Q: What does HSEsol give for HfSc2SrO6 (Imm2) (biaxially strained by +1.5% in the (001) plane)?
A: The calculated Eg (direct) is 5.511 eV.

Q: What does PET-MAD-S 1.6 (machine-learned potential) give for SnCdSeTe (P4/mmm) (remark: without LO-TO splitting)?
A: The top zone-centre optical mode is 108 1/cm.

Q: What does PET-MAD-S 1.6 (machine-learned potential) give for CdZn2Se3 (P3m1) (+1% uniaxial strain along [11-20])?
A: The V/N is 24.8 Å³ per atom.

Task: estimate the PBEsol result for NiPt8Fe7 (Cmmm) (biaxially strained by -1% in the (001) plane).
Answer: DOS near EF (about ±0.4 eV) 0.883 states/eV per atom, spin polarization P close to the Fermi level -30.63 %, largest atomic spin magnetic moment 2.879 Bohr magnetons, elastic strain energy 4.263 meV/atom and average in-plane normal stress (+ tensile, − compressive) -4.971 GPa

Q: What does PBE+D3 give for Sn2GeSiO8 (P2/m) (+2.25% biaxial strain in the (001) plane)?
A: The calculated Eg (direct) is 0.711 eV.

Task: estimate the PBE+U result for OsEuDyB2 (Pnma).
Answer: formation enthalpy -0.10 eV atom⁻¹

Q: What does PBE give for NiFeB2 (Amm2) (biaxially strained by -2.4% in the (001) plane)?
A: The V/N is 7.8 Å³ per atom.

In the lab, unstrained RuSi (P213) shows a band gap of 0.26 eV (electrical transport).
Task: estimate the vdW-DF-cx result for FeSi-type RuSi (+3% strain along the [111] axis, no transverse cell relaxation).
Answer: calculated bandgap energy 0.17 eV

As measured, unstrained MnZn3 (Pm-3m) has a volume of 14.38 Å³/atom (diffraction).
Q: What does PBEsol give for MnZn3 (P4/mmm) (+0.8% biaxial strain in the (001) plane)?
A: The V/N is 13.1 Å³ per atom.

Task: estimate the PBEsol result for GaInAs2 (Cm).
Answer: mean distance between the arsenic site and the 4 closest atoms 2.546 angstrom

Q: What does PBE give for GeSiO4 (Pmn2_1)?
A: The unit cell dimension a is 2.800 angstrom, the unit-cell parameter b is 8.749 angstrom, the cell parameter along the c axis is 4.349 angstrom, the density ρ is 5.134 g cm⁻³ and the mean NN distance is 1.828 angstrom.

Q: What does r2SCAN give for B4NPSb2 (R3m) (remark: doubtful: it includes the strain energy of another functional's geometry)?
A: The formation enthalpy is 0.43 eV atom⁻¹.